Simulation summary

When monoclinic Hg₃S₂Te (C2) (under biaxial strain of +2.4% in the (100) plane) is calculated with PBE+D3(BJ), the calculated E_g (direct) is 0.633 eV.
We ran DFT-PBEsol on tetragonal lanthanum cadmium indium carbide (La₆CdInC₂) (P4/mmm) (under biaxial strain of +0.8% in the (110) plane) and found that its a-axis length is 5.170 Å, its unit-cell parameter c is 10.39 Å, its crystal density is 6.486 g cm⁻³, its average nearest-neighbor distance is 2.796 Å, its smallest first-neighbour distance of cadmium is 3.629 Å and its distance from cadmium to the furthest atom in its first coordination sphere is 3.682 Å.
We ran PET-MAD-S 1.6 (machine-learned potential) on Si2GeSn (R3m) (+0.8% uniaxial strain along [1-100]) and found that its E(ε) − E(0) is 0.406 meV per atom and its tension-positive uniaxial stress is 0.700 GPa.
When hexagonal aluminum nitride (P6₃/mmc) (uniaxial [112̄0] strain of +1.5%, laterally clamped) is calculated with DFT-PBE, the lowest zone-center optical phonon frequency (negative if imaginary) is 153.8 cm⁻¹.
As measured, Sb2Te3 (R-3m) has a volume of 31.97 Å³/atom (302 K, diffraction). We ran PET-OMat-S+D3(BJ) (machine-learned potential) on Sb2Te3 (R-3m) and found that its volume is 31.9 Å3/atom.
When rhombohedral zinc manganese oxide (ZnMnO₃) (R3̄) is calculated with PBE+U, the formation energy from the elements is -1.81 eV per atom.
When orthorhombic SnZnPAs (Pmm2) is calculated with PET-OMat-S (machine-learned potential) (remark: without LO-TO splitting), the maximum zone-center phonon frequency (no LO-TO splitting) is 301 cm⁻¹.
We ran CHGNet 0.3.0+D3(BJ) (machine-learned potential) on Ba3Cd2As4 (C2/m) (+1% biaxial strain in the (100) plane) and found that its E(ε) − E(0) is 0.687 meV per atom and its average in-plane stress (tensile positive) is 0.361 GPa.
We ran r2SCAN+rVV10 on tetragonal barium iron hafnium oxide (BaFe₂HfO₆) (P4/mmm) (cell parameters taken from BaAl₂HfO₆) and found that its net magnetization is 0.57 Bohr magnetons per atom.
When Cd2ZnSeTe2 (P3m1) is calculated with GW (G0W0@PBE), the calculated E_g (direct) is 0.959 eV.
We ran SevenNet-0 (machine-learned potential) on orthorhombic TiTaAl₂ intermetallic (Pmmm) and found that its lowest zone-center optical phonon frequency (negative if imaginary) is 69.36 cm⁻¹.
We ran DFT-PBE on rhombohedral NiCu₃ intermetallic (R3̄m) (under biaxial strain of +1% in the (0001) plane) and found that its density of states within about 0.2 eV of the Fermi energy is 0.518 states/eV per atom and its mean Fermi velocity ⟨v_F⟩ is 5.400 10⁵ m/s.